compound	symmetry	system	functional	remark	result	expt.
löllingite (iron diarsenide)	-	-	GW (G₀W₀@PBE)	-	calculated direct gap E_g,dir 0.770 eV	-
α-sodium molybdate	-	-	GGA-PBE	-	cell volume per atom 14.0 Å3/atom	volume = 13.50 Å³/atom (298 K, diffraction)
PdSrF4	No. 140	-	revPBE	doubtful	hole effective mass (harmonic mean over directions) 6.364 m_e	-
Pb2SnTiO6	P4/mmm	-	MACE-MPA-0 (machine-learned potential)	-	lowest zone-center optical phonon frequency (negative if imaginary) -166.2 1/cm	-
GeBi2Te4	-	two-dimensional crystal	GGA-PBE	-	CBM depth below vacuum 4.14 eV	-
ZnGaAlO4	Imma	+1% biaxial strain in the (001) plane	GGA-PBEsol	doubtful	hole effective mass (harmonic mean over directions) 1.528 m_e	-
fluorite-type cobalt disilicide	-	+2% (001) biaxial strain, out-of-plane dimension fixed	r²SCAN	-	D(E) averaged from about 0.2 eV below to about 0.2 eV above E_F 0.328 states/eV per atom; average Fermi velocity 7.845 10⁵ m/s	-
In3B3N5As	No. 156	-	GGA-PBE	-	cell volume per atom 12.3 Å3/atom	-